Computed values

PBEsol predicts that YGaAl2N4 (C2/m, #12) (using the InGaAl2N4 cell parameters) has a calculated minimum direct band gap of 1.901 eV. r2SCAN gives V3WCN2 (Imm2, #44) (+2.4% equibiaxial strain in (010)) a maximum first-shell bond length around nitrogen of 2.178 Å and a perpendicular strain ε⊥ along the (010) normal of -0.835 %. rVV10+SOC gives Eu4PdCuZn2 (P-6m2, #187) (remark: doubtful) a DOS within ~0.2 eV of EF of 2.093 states/eV per atom. PBEsol gives SnGe3S2Te2 (R-3m, #166) an E_f of -0.21 eV per atom. optB88-vdW gives C5H13Cl3N2Zn (P21, #4) (remark: doubtful) a mh* (harmonic average over directions) of 3.876 m₀. r2SCAN gives BaB2HfO6 (R-3, #148) an E_f of -3.27 eV per atom. PBEsol+SOC predicts that VSb2S6 (R3, #146) has a DOS within ~0.2 eV of EF of 0.388 states/eV per atom. LDA gives Mn3Al5 (P4/mmm, #123) a magnetization M of 0.43 μ_B/atom. HSE06 predicts that Pd5Au (P4/mmm, #123) has a calculated energy band gap of 0.00 eV. HSE12s gives InB3AsPSb2 (I212121, #24) a calculated minimum direct band gap of 0.539 eV. SCAN0 gives C6Cl4O2 (P21/c) (+4.5% biaxial strain in the (001) plane, other dimensions held) a calculated energy band gap of 3.55 eV. r2SCAN+D3(BJ) predicts that α-tetrathiafulvalene (C6H4S4) (+1% equibiaxial strain in (001)) has a unit cell dimension a of 7.329 Å, a b-axis length of 3.933 Å, a cell parameter along the c axis of 13.58 Å, a calculated density of 1.766 g cm⁻³, a nearest-neighbor distance averaged over all atoms of 1.307 Å and a shortest H nearest-neighbour distance of 1.080 Å. Experimentally, C6H4S4 (P21/c) has a = 7.364, b = 4.023, c = 13.922 Å (295 K, X-ray diffraction, on the paper's own axes).